{"compound": "CrPS4 (chromium thiophosphate)", "space_group": "C2/m", "experiment": "optical gap 1.4 eV (optical absorption edge)", "method": "DFT (LDA)", "theoretical VBM–CBM gap [eV]": 0.35}
{"compound": "Si3CGe2", "space_group": "P3m1", "system": "neutral C vacancy, 24-atom cell", "method": "DFT-PBEsol", "near-Fermi-level density of states (DOS, window half-width ≈ 0.4 eV) [states/eV per atom]": 0.206}
{"compound": "delta-tungsten mononitride", "experiment": "a = 2.893, c = 2.826 Å (delta, hexagonal), density 15940 kg/m³ (hexagonal)", "method": "DFT-PBE", "unit-cell edge length a [Å]": 2.868, "length of lattice vector c [Å]": 2.902, "density ρ [g/cm^3]": 15.89, "mean nearest-neighbour distance [Å]": 2.202, "minimum distance between any two atoms [Å]": 2.202}
{"compound": "FeB (iron monoboride)", "space_group": "Pnma", "system": "(001)-oriented surface, film thickness 4.0 Å", "experiment": "FeB (Pnma): work function 3.6 eV", "method": "DFT-PBEsol", "work function φ [eV]": 4.87}
{"compound": "InGa3AlP2As3", "space_group": "Cm", "method": "DFT (LDA)", "hole effective mass m_h* harmonically averaged over directions [mₑ]": 0.142}
{"compound": "PtPdNi2", "space_group": "Pmmm", "method": "DFT-PBE", "near-Fermi-level density of states (DOS, window half-width ≈ 0.2 eV) [states/eV per atom]": 1.501, "DOS spin polarization near E_F [%]": -66.40, "largest on-site spin moment [μ_B]": 0.799}
{"compound": "InGaSSe", "space_group": "R3m", "system": "ultrathin sheet, 1-layer slab", "method": "PBEsol+D3(BJ)", "remark": "doubtful", "ionization potential [eV]": 5.58}
{"compound": "Cu2ZnSnS4 (CZTS)", "space_group": "I-4", "system": "gold substitutional on zinc, 1 out of 4", "method": "RPBE+D3", "theoretical gap between the highest occupied and lowest unoccupied levels [eV]": 0.000}
{"compound": "TiGe3Si2N8", "space_group": "Pm", "system": "sulfur substitutional on nitrogen (site 2 of 8), 1 out of 24", "method": "DFT-PBEsol", "substitutional energy [eV]": 2.46}
{"compound": "CoNi4", "space_group": "C2/m", "method": "DFT-PBEsol", "unit-cell edge length a [Å]": 8.121, "cell parameter along the b axis [Å]": 2.442, "length of lattice vector c [Å]": 5.997, "density ρ [g/cm^3]": 9.410, "mean nearest-neighbour distance [Å]": 2.439, "conventional-cell β [degrees]": 119.3}
{"compound": "TaNb3Ru4(010)", "space_group": "Cmmm", "system": "film thickness 12.0 Å", "method": "DFT-PBE", "mean nearest-neighbour distance [Å]": 2.644, "vertical distance between the film's topmost and bottommost nuclei [Å]": 11.13, "minimum distance between any two atoms [Å]": 2.584}
{"compound": "WSSe", "system": "neutral selenium vacancy in a sheet, supercell size: 36 atoms", "method": "DFT-PBE", "remark": "doubtful", "ionization potential [eV]": 5.76}